Calculated properties

SnPt2SSe5, isolated sheet, -0.5% in-plane uniaxial strain perpendicular to the shortest lattice vector; DFT-PBE; lattice parameter a: 3.759 Å; cell parameter along the b axis: 19.32 Å; ⟨dNN⟩: 2.511 Å; out-of-plane distance between the outermost atoms: 3.043 Å; smallest first-neighbour distance of sulfur: 2.405 Å; longest S bond length in the first coordination shell: 2.445 Å
monoclinic Cd5Zn5S2Te8 (#8), under biaxial strain of +1% in the (100) plane; DFT-PBEsol; lattice parameter a: 35.36 Å; cell parameter along the b axis: 4.384 Å; c lattice constant: 7.602 Å; ρ: 5.576 g/cm³; ⟨dNN⟩: 2.608 Å; smallest first-neighbour distance of cadmium: 2.513 Å
ZnCdSeTe (Pmm2), +2% uniaxial strain along [010]; PBE+D3(BJ); hole effective mass mh* harmonically averaged over directions: 0.174 m₀
Ga4Sb3Bi (Amm2); PBE+D3(BJ); calculated E_gap: 0.0 eV
tetragonal intermetallic Sc2Ni2In (#127); DFT-PBE; net magnetization: 0.0 μB/atom
tetragonal barium calcium hafnium oxide BaCaHf2O6 (#107); PBE0; calculated E_gap: 6.2 eV
akimotoite (MgSiO3) (#148), under biaxial strain of +3% in the (0001) plane; DFT-r2SCAN; lattice parameter a: 4.872 Å; c lattice constant: 13.37 Å; ρ: 3.639 g/cm³; ⟨dNN⟩: 1.842 Å; smallest first-neighbour distance of magnesium: 2.028 Å; longest Mg bond length in the first coordination shell: 2.193 Å [experimental value: unstrained MgSiO3 (R-3): a = 4.728, c = 13.558 Å (single crystal, single-crystal X-ray diffraction); unstrained MgSiO3 (akimotoite, R-3): density = 3.8 g/cm³]
Al2PSb (R3m); DFT-PBEsol; calculated Eg^dir: 0.406 eV
ScGaAl2N4 (P-42m); DFT-PBEsol; calculated E_gap: 3.0 eV
MgGeAs2 (I-42d); DFT-r2SCAN; atomic volume: 25 Å³/atom
rhombohedral lanthanum lutetium aluminum oxide LaLuAl2O6 (#155); HSE06@PBE; calculated Eg^dir: 7.238 eV
trigonal In5GaSe5S (#156); DFT (LDA) (remark: doubtful: the gap is so narrow that the bands may be crossed or inverted); calculated Eg^dir: 0.064 eV
monoclinic indium gallium aluminum arsenide InGa2Al2As5 (#8), under biaxial strain of +1% in the (001) plane; DFT-r2SCAN; lattice parameter a: 13.61 Å; cell parameter along the b axis: 4.109 Å; c lattice constant: 9.968 Å; ρ: 4.699 g/cm³; ⟨dNN⟩: 2.478 Å; smallest first-neighbour distance of gallium: 2.451 Å
Fe2CoMn (R3m), -1% biaxial strain in the (0001) plane; MEAM (force field); atomic volume: 12 Å³/atom
cubic lead hafnium ruthenium oxide Pb2HfRuO6 (#225), ε_[110] = +1.5%, uniaxial; MACE-MPA-0 (machine-learned potential); strain energy: 1.420 meV per atom; uniaxial normal stress (compression negative): 2.236 GPa
Ge3Si3N8 (C2), +2.4% uniaxial strain along [001], other dimensions held; GLLB-SC; average electron effective mass: 0.34 m₀
tetragonal barium strontium hafnium oxide BaSrHf2O6 (#123), ε_[001] = -0.5%, uniaxial; DFT-r2SCAN; strain energy: 0.411 meV per atom; uniaxial normal stress (compression negative): -1.678 GPa
tetragonal LaTeCl (#129), under uniaxial strain of -3.6% in the [110] direction, other dimensions fixed; PET-OMat-S (machine-learned potential) (remark: without LO-TO splitting); maximum zone-center phonon frequency (no LO-TO splitting): 261 cm-1
GdRu4Sb12 (Im-3); PBE+U; atomic volume: 24 Å³/atom
tetragonal strontium barium titanium oxide SrBaTi2O6 (#123); rigid-ion Morse (force field); bulk modulus B: 165 GPa
monoclinic rhenium molybdenum selenide ReMoSe4 (#11); DFT-PBE; density of states within about 0.4 eV of the Fermi energy: 0.328 states/eV per atom
trigonal Mg6SSe4Te (#156); DFT (LDA); average electron effective mass: 0.19 m₀
orthorhombic intermetallic TiCoAl2 (#31); DFT-PBEsol; ρ: 4.910 g/cm³; ⟨dNN⟩: 2.583 Å; lattice parameter a: 4.249 Å; cell parameter along the b axis: 4.714 Å; c lattice constant: 5.429 Å; average Co-site bond length (12 nearest neighbors): 2.668 Å
tetragonal intermetallic Fe3Co2Pd (#123); PET-OMat-S (machine-learned potential); atomic volume: 12 Å³/atom
orthorhombic tantalum oxide Ta2O5 (#65), under uniaxial strain of +2% in the [010] direction, other dimensions fixed; DFT-PBE (remark: without LO-TO splitting); maximum zone-center phonon frequency (no LO-TO splitting): 784 cm-1
hexagonal B2NSb (#187); DFT (LDA); ΔEf: 1.5 eV atom⁻¹
cadmium zinc fluoride CdZnF4, isolated sheet, uniaxial strain of +3.6% parallel to the shortest primitive vector; PW91; average electron effective mass: 0.56 m₀
monoclinic magnesium mercury fluoride Mg3HgF8 (#12); WC; average electron effective mass: 0.60 m₀
body-centered cubic Ag; DFT-PBE; ρ: 9.950 g/cm³; ⟨dNN⟩: 2.860 Å; lattice parameter a: 3.302 Å; average Ag-site bond length (8 nearest neighbors): 2.860 Å [experimental value: Ag (cubic close-packed, Fm-3m): density = 10.5 g/cm³]
Ga3PSb2 (I-4m2); MACE-MPA-0 (machine-learned potential); bulk modulus B: 56 GPa
orthorhombic scandium niobium oxide ScNbO4 (#65); DFT-PBE; hole effective mass mh* harmonically averaged over directions: 2.193 m₀; arithmetic mean of the Voigt and Reuss shear moduli: 90.14 GPa; aggregate Young's modulus Y (VRH): 232.3 GPa; isotropic Poisson ratio (VRH): 0.289; polycrystalline longitudinal elastic wave velocity vl: 8.116 km s⁻¹
trigonal TiPd6Ge3Si3 (#156); DFT-r2SCAN (remark: not the ground state; doubtful: it includes the strain energy of another functional's geometry); ΔEf: -0.3 eV atom⁻¹